| Crystal | Space group | System | Method | Remark | Result | measured |
|---|---|---|---|---|---|---|
| AuSn4Sb | R-3m | - | GGA-PBEsol | - | calculated bandgap 0.00 eV | - |
| MoWAsPBr2 | P3m1, #156 | 1 + 1 superlattice | rev-vdW-DF2 | - | formation energy from the elements -0.21 eV/atom | - |
| InScTeSe | Pm, #6 | 1 + 1 superlattice | PET-OMat-S (machine-learned potential) | - | volume 27.2 Å³ per atom | - |
| TaVMo2Mn2Ge2 | P-4m2 | 1 + 1 superlattice | GGA-PBEsol | - | density of states N(E) averaged over approximately E_F ± 0.4 eV 0.830 states/eV per atom; spin polarization near E_F -31.19 %; maximum spin magnetic moment on a single atom 1.600 μ_B | - |
| CrMoP2 | P-6m2 | 4 + 4 superlattice | GGA-PBEsol | - | volume 13.1 Å³ per atom | - |
| CuFeSr2O4 | Amm2, #38 | 1 + 1 superlattice | r²SCAN | - | volume 14.5 Å³ per atom | - |
| Y4C2SeS | R3m, #160 | 2 + 2 superlattice | r²SCAN | - | volume 19.7 Å³ per atom | - |
| Ni2AsSe2 | - | nanosheet, two layers, turned 180°, Se over Se | PBEsol+DMFT | - | largest long-lived d-shell local moment in the paramagnetic state 0.070 μ_B; largest unscreened (instantaneous) d-shell local moment 1.042 μ_B; QP mass enhancement 1.167 | - |
| AuCuRb2C4 | P4/mmm, #123 | 2 + 2 superlattice | HSE06+BSE | doubtful: differences from other cells or methods may come from unequal k-meshes, smearings or other settings | E_b^exc of the direct-exciton ground state 1.036 eV; energy of the first bright exciton 2.277 eV; absorption edge at α = 10 μm⁻¹ 2.091 eV | - |
| Mg2C3 | C2/m, #12 | - | GGA-PBEsol | - | median optical transition energy 4.043 eV | - |
| 2H-TaS2 | P63/mmc, #194 | - | OFR2 | - | density of states N(E) averaged over approximately E_F ± 0.4 eV 0.635 states/eV per atom | - |
| SnAg2AsSe4 | P1, #1 | - | r²SCAN | - | volume 23.4 Å³ per atom | - |
| LaSrNO | R3m, #160 | - | GGA-PBEsol | - | harmonic average of the effective mass of holes over crystal directions 1.530 m_0 | - |
| Mg2BeSSe2 | Imm2, #44 | - | GGA-PBEsol | doubtful | harmonic average of the effective mass of holes over crystal directions 0.516 m_0 | - |
| Ag2CaSr3Sb2 | P-4m2, #115 | - | MACE-MPA-0 (machine-learned potential) | - | C44 13.97 GPa; frequency of the highest optical mode at Γ in the computed cell 138.1 cm^-1; ν_VRH 0.272; longitudinal wave speed c_L in a polycrystal 3.144 km s⁻¹; polycrystalline transverse sound velocity 1.760 km s⁻¹; Debye temperature Θ_D from the average sound velocity 186.2 K | - |
| β-CuCNS | R3m, #160 | - | GGA-PBEsol | - | volume 16.6 Å³ per atom | CuCNS (Pbca): volume = 16.53 Å³/atom (diffraction) |
| W5Nb | C2/m, #12 | - | HSE06 | - | calculated bandgap 0.00 eV | - |
| Sc4Te2SeS | R3m | 1 + 1 superlattice | r²SCAN | - | volume 22.0 Å³ per atom | - |
| Cu3Pt | I4/mmm, #139 | - | r²SCAN | - | density of states N(E) averaged over approximately E_F ± 0.4 eV 0.297 states/eV per atom | - |
| ordered Sn0.5Ge0.5O2 | Cmmm, #65 | - | HSE06 | - | calculated bandgap 2.93 eV | - |
| SnCsClBr2 | Amm2, #38 | - | GGA-PBEsol | doubtful: the gap is so narrow that the bands may be inverted | electron effective mass 0.06 m_0 | - |
| CrCu2In | Fm-3m | - | PET-OMat-S (machine-learned potential) | - | formation energy from the elements 0.19 eV/atom | - |
| Cd3Zn3Co2Mg4 | R-3m, #166 | 1 + 1 superlattice | r²SCAN | - | density of states N(E) averaged over approximately E_F ± 0.4 eV 0.432 states/eV per atom; spin polarization near E_F -46.72 %; maximum spin magnetic moment on a single atom 1.770 μ_B | - |
| AlRe4W | F-43m, #216 | - | GGA-PBEsol | - | volume 15.6 Å³ per atom | - |
| rock salt AgBr | Fm-3m, #225 | - | WC | - | volume 22.8 Å³ per atom | volume = 24.07 Å³/atom (diffraction) |
| AgRhZr4 | Cmmm, #65 | - | WC | - | density of states N(E) averaged over approximately E_F ± 0.4 eV 0.676 states/eV per atom | - |
| W2MnMgO8 | P2, #3 | 1 + 1 superlattice | PBEsol+U | not the ground state | calculated bandgap 2.44 eV | - |
| Ni2Co2Nb3Ta | I4mm, #107 | 1 + 1 superlattice | HSE06 | - | density of states N(E) averaged over approximately E_F ± 0.4 eV 0.393 states/eV per atom | - |
| Sb2SSe2 | - | nanosheet, two layers, turned 180°, Se over S | r2SCAN+D3(BJ) | - | interlayer binding energy E_b of the two sheets 0.317 J/m2 | - |
| In4AuAg | P-3m1, #164 | 2 + 2 superlattice | HSE06 | doubtful: differences from other cells or methods may come from unequal k-meshes, smearings or other settings | density of states N(E) averaged over approximately E_F ± 0.4 eV 0.319 states/eV per atom | - |
| Ni2YSi2 | P4/nmm, #129 | - | HSE12s | - | calculated bandgap 0.00 eV | - |
| Ru2MnSb | P4/mmm, #123 | - | v2-sregTM | - | magnetization M 0.99 μB per atom | - |